DFT results

monoclinic FeTi$_2$S$_2$Se$_2$ in C2/m, No. 12 | PBEsol | V/N 16 Å³ per atom
trigonal Zn3SSeTe in P3m1 | PBEsol (remark: doubtful: the gap is so narrow that the bands may be inverted) | CBM effective mass 0.08 m0
tetragonal PtNiAl$_2$ in I4/mmm, No. 139 | LDA | DOS within ~0.2 eV of E$_F$ 0.407 states/eV per atom
NbWMoSi6 in Fmm2, neutral O interstitial, 27-atom cell, from the pure elements | r²SCAN | E$_{form}$ 1.0 eV
tetragonal Zr$_2$Al(101) surface in I4/mcm, No. 140, 8.5-Å-thick slab | PBE | work function 3.6 eV
Cu in Fm-3m, (311) surface, 9.7 Å film | PET-MAD-S 1.6 (machine-learned potential) | γ$_{surf}$ 1.9 J/m²; vs lab value: Cu (Fm-3m): mean surface energy 1.7 J/m² (solid-vapor)
SiGe2 in C2221 | GFN1-xTB (tight binding) | V/N 22 Å³ per atom
hexagonal WP in P-6m2, No. 187, neutral phosphorus-on-tungsten antisite defect ($\mathrm{P_{W}}$), 36-atom host supercell | r²SCAN | average outward displacement of the defect's nearest neighbors 0.003 Å | maximum atomic displacement in the host lattice 0.068 Å
cubic Al$_4$Sb$_3$As in P-43m, No. 215 | PBE+D3(BJ) | calculated energy gap 0.9 eV
D022 TiAl3 in I4/mmm | PBE (remark: doubtful: it includes the strain energy of another functional's geometry) | heat of formation -0.4 eV/atom; vs lab value: formation enthalpy -146.4 kJ/mol (DO22, 298 K)
TiMoN in C2/c, S substituting for N, 1 in 10 | PBEsol | ΔE$_{sub}$ 2.2 eV
monoclinic SnSi$_3$CGe$_3$ in Cm, No. 8 | PBEsol (remark: doubtful: the gap is so narrow that the bands may be crossed or inverted) | calculated energy gap 0.1 eV
cubic MnRh$_2$O$_4$ in Fd-3m, No. 227 | r²SCAN | maximum local spin moment 4.377 Bohr magnetons
tetragonal BaMn$_2$Sb$_2$(101) surface in I4/mmm, No. 139, 8.4-Å-thick slab | PBEsol (remark: not the ground state) | mean nearest-neighbour (NN) spacing 2.668 Å | geometric slab thickness excluding atomic radii 5.935 Å | shortest interatomic distance 2.407 Å
orthorhombic IrSbTe(010) surface in Pca2$_1$, No. 29, 12.8-Å-thick slab | PBE | electron affinity χ 4.4 eV
tetragonal PtAu in P4/mmm, No. 123 | PBE (remark: doubtful) | DOS within ~0.4 eV of E$_F$ 0.797 states/eV per atom
WMoIn2As2 in C2/m, (100) surface, 14.0 Å film | PBEsol | calculated energy gap 0.0 eV
orthorhombic AuAg$_3$(001) surface in Pmmn, No. 59, 14.9-Å-thick slab | PBEsol | work function 4.8 eV
hexagonal LiRhB$_2$ in P-6m2, No. 187, phosphorus substitutional on boron ($\mathrm{P_{B}}$), 1 of 12 replaced | r²SCAN (remark: doubtful: the average over energy may be far from the value at the Fermi level itself, and can even change the other way) | DOS within ~0.4 eV of E$_F$ 0.341 states/eV per atom
Ti3Cu2Al2 in I4mm, Pt substituting for Cu (site 2 of 2), 10% Pt | optB86b-vdW | DOS within ~0.4 eV of E$_F$ 0.724 states/eV per atom
monoclinic CdZn$_3$O$_4$ in Pm, No. 6 | PBEsol | calculated energy gap 0.2 eV; vs lab value: CdZn3O4 (alloy, P63mc): band gap 2.46 eV (film, near-band-edge luminescence)
Ta2O5 in Pmmn, (010) surface, 6.5 Å film | HSE06@PBE | calculated minimum direct band gap 4.798 eV; vs lab value: bulk Ta2O5 (Amm2): band gap 4.0 eV (powder, diffuse reflectance)
rhombohedral PbHgSTe in R3m, No. 160 | PBE | calculated HOMO-LUMO gap 0.000 eV
TiZrS2Se2 in P-3m1, neutral Zr vacancy, 24-atom cell, from the pure elements | MACE-MPA-0 (machine-learned potential) (remark: doubtful: it includes the strain energy of another functional's geometry) | E$_{form}$ 6.8 eV
ScB$_2$, slab model of the (11-20) surface, roughly 8 angstroms thick | PBE (remark: doubtful) | DOS within ~0.2 eV of E$_F$ 0.357 states/eV per atom
3R-WS$_2$ in R3m, No. 160, 2D form, layer count 2 | PET-MAD-S 1.6+D3(BJ) (machine-learned potential) | cleavage energy 0.5 J/m²
rhombohedral ZnSnBr$_6$ in R3, No. 146 | PET-OMAD-S+D3(BJ) (machine-learned potential) | second-order elastic constant C$_{44}$ 7.73 GPa | Poisson's ratio (Hill) 0.255
trigonal CuGaSSe(11-20) surface in P3m1, No. 156, 7.7-Å-thick slab | r²SCAN+rVV10 | electron affinity χ 4.3 eV
BAlN$_2$, slab model of the (11-20) surface, approximately 9 Å thick, indexed in the unit cell of the ordered structure | optB88-vdW | electron affinity χ 2.6 eV
rhombohedral Ba$_3$Au$_2$ in R-3, No. 148 | PBE | DOS within ~0.4 eV of E$_F$ 0.783 states/eV per atom
tetragonal ScInN$_2$(110) surface in P4/mmm, No. 123, 11.4-Å-thick slab | PBEsol | γ$_{surf}$ 1.0 J/m²
monoclinic In$_2$Ga$_2$S$_3$Se in Pm, No. 6, lead substitutional on indium ($\mathrm{Pb_{In}}$) (next to 1 Ga, 2 S and 1 Se), 1 of 8 replaced | PBE | ΔE$_{sub}$ 1.1 eV